First-principles data

| Formula | Symmetry | Case | Theory | Remark | Highest zone-center phonon frequency [cm⁻¹] | lab value |
|---|---|---|---|---|---|---|
| A15 V3Ir | Pm-3n | -3% uniaxial strain along [001] | SevenNet-0 (machine-learned potential) | without LO-TO splitting | 217 | - |
| α-cristobalite GeO2 | P41212 | +3% biaxial strain in the (110) plane | r²SCAN | without LO-TO splitting | 955 | unstrained GeO2 (rutile, P42/mnm): highest zone-centre phonon = 870 cm⁻¹ (single crystal, B2g, Raman) |
| Bi2O2S | P-3m1 | -2% isotropic strain within the (0001) plane | r²SCAN | without LO-TO splitting | 388 | - |
| B2 TiAl | - | - | HSE | without LO-TO splitting | 328 | - |
| Sr2Au3Ge | R-3m | +0.75% isotropic strain within the (0001) plane | MACE-MPA-0 (machine-learned potential) | without LO-TO splitting | 121 | - |
| La2Pd2Ge | Immm | - | MACE-MPA-0 (machine-learned potential) | without LO-TO splitting | 146 | - |
| CdNiC2O6 | R-3 | +1% isotropic strain within the (0001) plane | SevenNet-0 (machine-learned potential) | without LO-TO splitting | 1343 | - |
| KAsF6 | R-3 | uniaxial strain ∥ [0001]: -1.5% | GGA-PBEsol | without LO-TO splitting | 656 | unstrained KAsF6 (R-3): highest zone-centre phonon = 703 cm⁻¹ (powder, infrared absorption) |
| Hf3Zr | Pmm2 | - | GGA-PBEsol | without LO-TO splitting | 166 | - |
| AgGaTe2 | I-42d | - | BLYP+D4 | without LO-TO splitting | 201 | - |
| Co2NiGe2 | R3m | +0.8% uniaxial strain along [11-20] | GGA-PBEsol | without LO-TO splitting | 278 | - |
| Al2B3N5 | I-4m2 | - | r²SCAN+D4 | without LO-TO splitting | 1144 | - |